Simulation summary

| Formula | Space group | System | Method | Remark | Electron affinity [eV] | measured |
|---|---|---|---|---|---|---|
| trigonal Mg₃HgS₂Se₂(11-20) surface | P3m1 | t_film = 4.1 Å | DFT (LDA) | - | 3.5 | - |
| LuCuS2 | P3m1 | (11-20) surface, 3.8 Å film | DFT (PBEsol) | - | 3.2 | - |
| beta-lutetium pyrosilicate(110) surface | - | t_film = 5.3 Å | BLYP | - | 2.5 | - |
| trigonal V₂CaAs₂(11-20) surface | P-3m1 | t_film = 3.9 Å | DFT (PBEsol) | - | 4.1 | - |
| GaSb | - | (110) film, about 11 Å thick, with P for the outermost Sb | DFT (PBE) | - | 4.6 | - |
| orthorhombic cesium lead bromide(010) surface | - | t_film = 6.8 Å | hybrid DFT (HSE06) | - | 2.1 | - |
| tungstenite (tungsten disulfide) | P6₃/mmc | sheet, layer count 2 | optB88-vdW | - | 4.1 | WS2 (R3m): electron affinity = 3.62 eV (film, 1 layer, inverse photoemission with UPS) |
| trigonal Cd₂MgSeTe₂(11-20) surface | P3m1 | t_film = 4.5 Å | DFT (LDA) | - | 3.8 | - |
| orthorhombic TiO₂ (titanium dioxide) | Pnma | (010) slab, t_film = 7.5 Å | PBE+U | - | 4.1 | TiO2 (rutile, P42/mnm): electron affinity = 4 eV (single crystal, derived from Au barrier height, assuming effective mass 9 m0, Au Schottky barrier) |
| tetragonal Zn₂GeS₄(101) surface | I-42m | t_film = 9.3 Å | HSE06@PBE | - | 3.2 | - |
| β-gallium oxide(100) surface | C2/m | t_film = 17.9 Å | DFT (r2SCAN) | - | 4.5 | electron affinity = 4 eV (single crystal, (100) face, photoemission spectroscopy) |
| orthorhombic Ge (germanium) | Cmcm | (001) slab, H-terminated 6.6 Å slab | HSE06@PBE | doubtful: the k-points may have missed a band edge, or a crossing of bands | 3.5 | - |
| monoclinic AlGaInP₃(010) surface | Cm | t_film = 3.9 Å | r²SCAN+D3(BJ) | - | 3.6 | - |
| orthorhombic Ta₂O₅ (tantalum pentoxide) | Pmmn | (010) slab, t_film = 13.0 Å | DFT (PBE) | - | 4.3 | Ta2O5 (phase not stated): electron affinity = 3.3 eV |
| rocksalt silver chloride(110) surface | - | t_film = 21.2 Å | hybrid DFT (HSE06) | - | 4.0 | AgCl (Fm-3m): electron affinity = 3 eV |
| monoclinic SnSSe | C2/m | sheet, layer count 2 | HSE06@PBE | - | 5.1 | - |
| rhombohedral Al₄PAs₂Sb(11-20) surface | R3m | t_film = 8.2 Å | DFT (PBE) | - | 4.2 | - |
| GeS (germanium monosulfide) | - | sheet | DFT (LDA) | - | 3.5 | - |
| orthorhombic Si₉C(100) surface | Imm2 | t_film = 3.7 Å | DFT (LDA) | - | 4.5 | - |
| stishovite (silica) | - | (001) slab, t_film = 6.7 Å | HSE06@PBE | - | 3.9 | SiO2 (phase not stated): electron affinity = 0.9 eV |
| InGaS2 | Pmn21 | (100) surface, 3.8 Å film | WC | - | 4.5 | - |
| KAlF4 | - | (100) film, about 7 Å thick (on the ordered crystal's own axes), with Cl for the outermost F | DFT (PBE) | - | 2.7 | - |
| chalcopyrite SnMgAs₂(110) surface | - | t_film = 8.6 Å | PBE+D3 | - | 4.2 | - |
| trigonal GaIn₂SbAs₂(11-20) surface | P3m1 | t_film = 4.4 Å | DFT (PBE) | - | 3.7 | - |